Within PBEsol, Pt3PdCo4 (P4mm) (no spin) is found to have an a-axis lattice constant of 2.640 Å, a cell length c of 14.32 Å, a ρ_calc of 15.43 g/cc and a mean distance to the closest neighbouring atom of 2.529 Å.
Within r2SCAN+rVV10, HfPtS₃Te (#156) (uniaxial strain ∥ [0001]: +4.5%) is found to have an a-axis lattice constant of 3.686 Å, a cell length c of 12.15 Å, a ρ_calc of 6.942 g/cc, a mean distance to the closest neighbouring atom of 2.531 Å, a shortest Hf–X distance (X in the first shell) of 2.546 Å and a longest Hf–neighbour distance in the first coordination sphere of 2.563 Å.
Within HSE06+D3, HfZrTiSe6 (P312) (+1% biaxial strain in the (0001) plane) is found to have an a-axis lattice constant of 6.446 Å, a cell length c of 6.246 Å, a ρ_calc of 5.848 g/cc, a mean distance to the closest neighbouring atom of 2.596 Å, a shortest Zr–X distance (X in the first shell) of 2.679 Å and a longest Zr–neighbour distance in the first coordination sphere of 2.679 Å.
Within r2SCAN, HgTe (#194) (at 4 GPa) is found to have an a-axis lattice constant of 4.769 Å, a cell length c of 6.547 Å, a ρ_calc of 8.451 g/cc, a mean distance to the closest neighbouring atom of 2.754 Å and an avg. NN distance at the Hg site (3 neighbors) of 2.754 Å. When HgTe (zincblende, F-43m) at ambient pressure is measured, the density is 8.08 g/cm³.
Within r2SCAN, half-Heusler BiNiY (#216) is found to have an a-axis lattice constant of 6.450 Å, a ρ_calc of 8.825 g/cc, a mean distance to the closest neighbouring atom of 2.793 Å, a shortest Bi–X distance (X in the first shell) of 2.793 Å and a longest Bi–neighbour distance in the first coordination sphere of 2.793 Å. Measurements on BiNiY (F-43m) find a = 6.41 Å (half-Heusler (MgAgAs type), single crystal, X-ray diffraction).
Ag₅Mg₄Zr (#123) ((110) plane strained biaxially by +1%) was studied in r2SCAN, where its a-axis lattice constant equals 3.178 Å, its cell length c equals 18.35 Å, its ρ_calc equals 6.523 g/cc, its mean distance to the closest neighbouring atom equals 2.868 Å, its shortest Ag–X distance (X in the first shell) equals 2.851 Å and its longest Ag–neighbour distance in the first coordination sphere equals 3.581 Å.
LaYSbBi (R3m) (-1% uniaxial strain along [11-20]) was studied in r2SCAN, where its a-axis lattice constant equals 4.553 Å, its cell length c equals 22.35 Å, its ρ_calc equals 6.978 g/cc, its mean distance to the closest neighbouring atom equals 3.174 Å, its shortest Bi–X distance (X in the first shell) equals 3.176 Å and its longest Bi–neighbour distance in the first coordination sphere equals 3.298 Å.
D022 Pt₃V (nonmagnetic calculation) was studied in PBEsol, where its a-axis lattice constant equals 3.843 Å, its cell length c equals 7.791 Å, its ρ_calc equals 18.36 g/cc and its mean distance to the closest neighbouring atom equals 2.717 Å. In experiments on Pt3V (I4/mmm), a = 3.861, c = 7.824 Å (diffraction).
Within r2SCAN+rVV10, BrISn (#62) ((001) plane strained biaxially by +0.5%) is found to have an a-axis lattice constant of 8.907 Å, a unit-cell parameter b of 4.390 Å, a cell length c of 10.56 Å, a ρ_calc of 5.235 g/cc, a mean distance to the closest neighbouring atom of 2.867 Å and a shortest I–X distance (X in the first shell) of 3.072 Å.
Within HSE06+D3, Rn (#229) (at 6 GPa) is found to have an a-axis lattice constant of 4.429 Å, a ρ_calc of 8.489 g/cc, a mean distance to the closest neighbouring atom of 3.835 Å, a shortest Rn–X distance (X in the first shell) of 3.835 Å, a longest Rn–neighbour distance in the first coordination sphere of 3.835 Å and a relative volume variation of -43.50 %.
Within r2SCAN, In2CrTeO8 (Cmmm) is found to have an a-axis lattice constant of 6.580 Å, a unit-cell parameter b of 6.863 Å, a cell length c of 6.251 Å, a ρ_calc of 6.321 g/cc and a mean distance to the closest neighbouring atom of 1.937 Å.
Within r2SCAN, Ag₃Ni₂Y₃ (#189) ((0001) plane strained biaxially by -2%) is found to have an a-axis lattice constant of 7.040 Å, a cell length c of 3.725 Å, a ρ_calc of 7.351 g/cc, a mean distance to the closest neighbouring atom of 2.784 Å, a shortest Ni–X distance (X in the first shell) of 2.757 Å and a longest Ni–neighbour distance in the first coordination sphere of 2.830 Å.
Within r2SCAN, AlSbSi (#156) ((112̄0) plane strained biaxially by +3%) is found to have an a-axis lattice constant of 4.266 Å, a cell length c of 10.71 Å, a ρ_calc of 3.558 g/cc, a mean distance to the closest neighbouring atom of 2.580 Å, a shortest Si–X distance (X in the first shell) of 2.518 Å and a longest Si–neighbour distance in the first coordination sphere of 2.661 Å.
Within r2SCAN+rVV10, TiSn2S6 (P-31m) is found to have an a-axis lattice constant of 6.246 Å, a cell length c of 5.891 Å, a ρ_calc of 3.984 g/cc and a mean distance to the closest neighbouring atom of 2.491 Å.
AsO₈Sc₂V (#38) ((001) plane strained biaxially by +2.25%) was studied in HSE06, where its a-axis lattice constant equals 6.795 Å, its unit-cell parameter b equals 5.734 Å, its cell length c equals 8.220 Å, its ρ_calc equals 3.564 g/cc, its mean distance to the closest neighbouring atom equals 1.749 Å and its shortest O–X distance (X in the first shell) equals 1.649 Å.
Within r2SCAN, Co2PtNi2Al5 (P4mm) (P4mm order with 9% unlike pairs) is found to have an a-axis lattice constant of 2.843 Å, a cell length c of 14.91 Å, a ρ_calc of 7.785 g/cc and a mean distance to the closest neighbouring atom of 2.481 Å.